DFT results

r²SCAN predicts that hafnium at the zirconium position (Hf(Zr)) in ZrTi₂NiSi₄ (space group Pm) (1 in every 4 substituted) has a density of states within about 0.4 eV of the Fermi level of 0.543 states/eV per atom.

r²SCAN predicts that Hf₅NbC₃ (space group P31m) has a formation energy of -0.7 eV per atom.

GGA-PBEsol gives Ga₄AlP₅ (space group R3m) a mean electron effective mass of 0.38 electron masses.

LDA gives the Sc₂InN(10-10) surface (space group P6₃/mmc) (t_film = 14.0 Å) (remark: doubtful: it includes the strain energy of another functional's geometry) a surface energy of 2.0 J/m².

GGA-PBEsol gives FeNi₄Al₃ (space group Cmmm) (remark: not the ground state) a bulk modulus of 178 GPa.

GGA-PBEsol predicts that La₅IrGa₂ (space group Pbam) has a density of states within about 0.4 eV of the Fermi level of 1.079 states/eV per atom, a shear modulus (Hill average) of 18.03 GPa, a Young's modulus (Hill average) of 48.23 GPa, a Poisson's ratio (Hill average) of 0.338, a longitudinal speed of sound in a polycrystal of 3.122 km/s and a transverse speed of sound in a polycrystal of 1.546 km/s.

HSEsol predicts that Si₃Ge₂C (space group Cmc2₁) has a calculated band gap of 1.4 eV.

HSE predicts that antimony at the scandium position (Sb(Sc)) (site 1 of 3) in Sc₄InBiO (space group P2₁/m) (1 in every 16 substituted) has a density of states within about 0.4 eV of the Fermi level of 0.587 states/eV per atom.

GAM predicts that the Mn₂Co₃Ge(10-10) surface (space group P-3m1) (t_film = 10.4 Å) has a net magnetic moment of 1.7 μB per atom.

MACE-MPA-0 (machine-learned potential) predicts that Sc₃Ru₂Pt (space group P4/mmm) has a lowest optical phonon at the zone centre (negative if imaginary) of 84.92 cm⁻¹.

r²SCAN gives antimony at the sulfur position (Sb(S)) (next to 3 Nb) in a sheet of NiNb₂S₄Se₂ (1 in every 12 substituted) a lattice constant a of 3.342 Å, a lattice constant b of 17.74 Å, a height between the outermost atoms of 3.763 Å and a change in area per atom of -1.107 %.

GGA-PBEsol predicts that Zn₃CdO₈ (space group R-3) has a longitudinal speed of sound in a polycrystal of 6.185 km/s, a transverse speed of sound in a polycrystal of 3.124 km/s and an elastic Debye temperature of 479.1 K.

HSE12 predicts that the magnesium germanium nitride(010) surface (space group P2₁/c) (t_film = 9.8 Å) has a calculated band gap of 3.8 eV. In the lab, MgGeN2 (Pna21) shows a band gap of 4.28 eV (film, optical transmittance).

SG4 predicts that Re substituting for Ta in C40 TaSi2 (space group P6422) (1 in 18) (remark: doubtful: it includes the strain energy of another functional's geometry) has a substitution energy of 0.8 eV.

r²SCAN predicts that a neutral Co vacancy (site 1 of 3) in YCo3 (space group C2/m) (36-atom cell) has a density of states within about 0.4 eV of the Fermi level of 0.845 states/eV per atom, a spin polarisation near the Fermi level of -51.90 %, a net spin moment of the cell of 35.54 μB and a largest spin moment on one atom of 1.865 μB.

r²SCAN+D3(BJ) predicts that a sheet of Cu₂SnBr₆ (space group R-3) (layer count 4) has an electron affinity of 5.5 eV.

r²SCAN gives the IrGa₂(10-10) surface (space group P-62m) (t_film = 6.1 Å) a surface energy of 1.4 J/m².

r²SCAN predicts that Zr₃HfTi₂Pd₆ (space group Cmmm) has a calculated band gap of 0.0 eV.

PBEsol+DMFT predicts that the MnFeGa(110) surface (space group I4mm) (t_film = 5.5 Å) has a largest lasting moment of a d shell in the paramagnet of 2.822 μB and a largest instantaneous moment of a d shell of 3.184 μB.

GGA-PBEsol gives HgBiAs (space group R3m) (remark: without LO-TO splitting) a highest zone-center phonon frequency of 152 cm⁻¹.

r²SCAN predicts that the (100) surface of Pt7ZnSi2 (space group I4/mmm) (3.9 Å film) has a density of states within about 0.2 eV of the Fermi level of 0.361 states/eV per atom.

GGA-PBEsol predicts that the Pt₄B(0001) surface (space group R-3m) (t_film = 10.5 Å) has a work function of 5.5 eV.

N12-SX gives the (100) surface of AgCu2PSe4 (space group I-42m) (5.7 Å film) an electron affinity of 3.3 eV.

GGA-PBEsol predicts that vanadium at the tungsten position (next to 5 S and 1 Te) in a sheet of W₂S₃Te (1 in every 12 substituted) (remark: doubtful) has a work function of 5.8 eV.

r²SCAN gives selenium at the tellurium position (Se(Te)) (next to 3 Cr and 1 Mn) in Cr₃Mn₃Te₈ (space group R-3m) (1 in every 16 substituted) a substitution energy of -0.5 eV.

LDA predicts that Co substituting for Ge in MgGeAs2 (space group I-42d) (1 in 10) has a net spin moment of the cell of 1 μB and a largest spin moment on one atom of 0.890 μB.

r²SCAN+D3(BJ) gives a sheet of In₂Po₅ (space group C2/m) (layer count 2) a cleavage energy of 0.4 J/m².

HSE03 predicts that Lu₂SnGeO₇ (space group Imma) has an onset of strong absorption (10 per μm) of 5.966 eV, a reflectance at 589 nm of 10.79 %, a refractive index at 589 nm of 1.978, an extinction coefficient at 589 nm of 0.000, a refractive index at 193 nm of 2.462 and an extinction coefficient at 193 nm of 0.256.

HSE predicts that a neutral vacancy on the niobium sublattice (V(Nb)) (site 1 of 2) in TaNbC₂ (space group P-1) (simulation box of 32 atoms) has a density of states within about 0.4 eV of the Fermi level of 0.253 states/eV per atom.

optB88-vdW predicts that AgHgSI (space group Pmma) (remark: doubtful: it relaxed to a cell whose proportions differ from the given one's by over 8%) has a formation energy of -0.6 eV per atom.

MS-B86bl predicts that the FeCu₂Al₄(0001) surface (space group R-3m) (t_film = 19.7 Å) has a density of states within about 0.2 eV of the Fermi level of 0.327 states/eV per atom, a spin polarisation near the Fermi level of 37.57 % and a largest spin moment on one atom of 1.137 μB.

PET-OMat-S (machine-learned potential) predicts that chromium at the manganese position (Cr(Mn)) in manganese gallium selenide (space group I-4) (1 in every 5 substituted) has a substitution energy of 0.7 eV.